crystal & space group & system & experimental value & method & remark & atomic volume [Å³/atom] \\
\hline
SiGe$_{4}$C & P3m1, no. 156 & uniaxial strain ∥ [1$\bar{1}$00]: +1.5% & - & GFN1-xTB (tight binding) & - & 20 \\
RbHg$_{4}$P$_{2}$Bi & R$\bar{3}$m, no. 166 & - & - & SOGGA & - & 28 \\
IrNiIn$_{4}$ & P4/mmm, no. 123 & - & - & PET-OMat-S (machine-learned potential) & - & 21 \\
Mg2Y2LuIn & P-3m1 & -0.75% biaxial strain in the (0001) plane & - & BLYP & - & 27 \\
CaRuIrSi2 & I-4m2 & - & - & PBEsol & - & 17 \\
scheelite-type LuVO4 & I41/a & - & LuVO4 (I41/amd): volume = 12.80 Å³/atom (298 K, diffraction) & r2SCAN+D3(BJ)-ATM & - & 11 \\
AlB2N3 & P3m1 & +2% biaxial strain in the (11-20) plane & - & PBEsol & - & 8 \\
ZrS$_{2}$ & P6$_{3}$mc, no. 186 & (0001) plane strained biaxially by -4.5% & - & BEEF-vdW & - & 23 \\
Zr$_{2}$TiAg & P4$_{2}$/mmc, no. 131 & - & - & r2SCAN+SOC & - & 20 \\
RuB & Immm & - & - & PBEsol & - & 10 \\
ilmenite-type ZnSiO$_{3}$ & - & at 2.5 GPa & ZnSiO3 (C2/c) at ambient pressure: volume = 11.05 Å³/atom (diffraction) & PET-OMat-S (machine-learned potential) & - & 9 \\
CsLiCdSe2 & I-4m2 & - & - & PET-OMat-S (machine-learned potential) & - & 30 \\
Li$_{2}$CdSnS$_{4}$ & I$\bar{4}$2m, no. 121 & - & Li2CdSnS4 (Pmn21): volume = 22.48 Å³/atom (296 K, diffraction) & PBEsol & - & 22 \\
Ga$_{3}$Al$_{2}$N$_{4}$P & R3m, no. 160 & (10$\bar{1}$0) plane strained biaxially by -1% & - & PBEsol & - & 12 \\
H$_{2}$AlBr$_{5}$ & P1, no. 1 & - & - & rVV10 & - & 27 \\
IrRuCu$_{2}$Al$_{4}$ & Cmm2, no. 35 & - & - & mBEEF & - & 13 \\
Cs2AgAuTiS4 & C222 & at 1 GPa & - & r2SCAN+SOC & - & 27 \\
Cu$_{4}$SnBi & F$\bar{4}$3m, no. 216 & - & - & r2SCAN & - & 16 \\
CaAu$_{3}$Si & I4mm, no. 107 & - & - & HSE06 & doubtful: it relaxed to a cell whose proportions differ from the given one's by over 8% & 21 \\
alpha-ZrSi & Pnma, no. 62 & - & volume = 17.41 Å³/atom (diffraction) & r2SCAN & - & 18 \\
ZrTiCo$_{2}$Cu$_{2}$In$_{2}$ & P$\bar{4}$m2, no. 115 & (110) plane strained biaxially by -1.6% & - & r2SCAN+SOC & - & 15 \\
Pr2Sn2O5S2 & I4/mmm & - & - & MACE-MPA-0 (machine-learned potential) & - & 18 \\
BaSe2O6 & R3 & - & - & SevenNet-0+D3(BJ) (machine-learned potential) & - & 23 \\
SnB$_{2}$ZrS$_{3}$O$_{3}$ & P1, no. 1 & - & - & HSE06 & - & 18 \\